Calculations on diplatinum silicide (space group #139) with r²SCAN+SOC yield a density of electronic states g(E) within roughly 0.2 eV on either side of the Fermi level of 0.254 states/eV per atom and a mean magnitude of the group velocity on the Fermi surface of 9.847 10⁵ m/s.

With AM05, we obtain for In₂Pt₃Te₂ (space group #166) (remark: doubtful: it includes the strain energy of another functional's geometry) a formation energy from the elements of -0.28 eV atom⁻¹.

With HISS, we obtain for Ag3SeO4F (space group P-43m) an elastic stiffness constant C44 of 8.97 GPa, a Poisson's ratio ν_H in the Hill approximation of 0.451, a longitudinal acoustic velocity (polycrystalline average) of 3.420 km s⁻¹, a v_t (polycrystal) of 1.025 km s⁻¹ and an elastic Debye temperature θ_D of 141.0 K.

Calculations on InSb₃STe₅ (space group #8) with r²SCAN+D3(BJ) yield an average distance between Te and its 3 nearest neighbours of 2.977 Å.

Calculations on Sc₄AsSbPBi (space group #10) with PET-MAD-S 1.6 (machine-learned potential) yield a G_Hill of 50.27 GPa, a VRH Young's modulus of 123.5 GPa, a highest zone-center phonon frequency of the computed cell of 277.6 cm⁻¹, an enthalpy of mixing ΔH_mix from the P2/m end members Sc₄AsSb₂Bi and Sc₄AsP₂Bi of 75.02 meV/atom, a Poisson's ratio ν_H in the Hill approximation of 0.228 and a longitudinal acoustic velocity (polycrystalline average) of 5.065 km s⁻¹.

Calculations on OsSi4P4 (space group P1) (+1.5% uniaxial strain along [010]) with DFT-PBEsol (remark: without LO-TO splitting) yield a maximum zone-center phonon frequency (no LO-TO splitting) of 513 cm⁻¹.

With PET-MAD-S 1.6 (machine-learned potential), we obtain for Sr3AsBr3 (space group Pm-3m) (on the lattice of Sr3SbBr3) a softest optical mode frequency at q = 0 (negative if unstable) of 43.24 cm⁻¹.

With rev-vdW-DF2, we obtain for Sb2Se2Te (space group R3m) (-0.5% uniaxial strain along [0001]) a theoretical smallest valence-to-conduction band gap at the same k-point of 0.295 eV.

With DFT-r2SCAN, we obtain for Al₂GaN₃ (space group #129) (biaxially strained by +2.4% in the (110) plane) a softest optical mode frequency at q = 0 (negative if unstable) of 142.6 cm⁻¹, a Tr(κ_L)/3 at room temperature of 12.27 W m⁻¹ K⁻¹, a lattice thermal conductivity κ_⊥ (normal to c) at room temperature of 13.97 W m⁻¹ K⁻¹ and an average κ_L at room temperature (isotopically pure) of 12.32 W m⁻¹ K⁻¹.

With PET-OMat-S (machine-learned potential), we obtain for Ag₂Ta (space group #63) (remark: without LO-TO splitting) a maximum zone-center phonon frequency (no LO-TO splitting) of 178 cm⁻¹.

With DFT-HSE06, we obtain for PtRhTi₂Ge₂ (space group #187) a formation energy from the elements of -0.87 eV atom⁻¹.

With DFT-PBEsol, we obtain for AlGaBaS₄ (space group #125) a hole eff. mass (directional harmonic avg.) of 0.688 m_0, a G_Hill of 19.00 GPa, a VRH Young's modulus of 48.24 GPa, an elastic stiffness constant C11 of 59.36 GPa, an elastic stiffness constant C12 of 17.46 GPa and an elastic stiffness constant C13 of 17.27 GPa.

Calculations on Al₃AsSb₂ (space group #119) (uniaxial [001] strain of +3%, laterally clamped) with r²SCAN+rVV10 yield a ΔE vs. the undeformed cell of 7.015 meV/atom and a uniaxial stress (tension positive) of 2.760 GPa.

With DFT-PBEsol, we obtain for PdPtSi2 (space group Pmn21) a ρ(300 K) of 17.2 μΩ·cm.

Calculations on ScCuS₂ (space group #122) with HSE12s yield a theoretical smallest valence-to-conduction band gap at the same k-point of 2.735 eV. In the lab, ScCuS2 (P3m1) shows a smallest direct gap of 2.3 eV (optical absorption).

With DFT-PBEsol, we obtain for HgZn₂PbSe₂Te₂ (space group #8) a theoretical smallest valence-to-conduction band gap at the same k-point of 1.036 eV.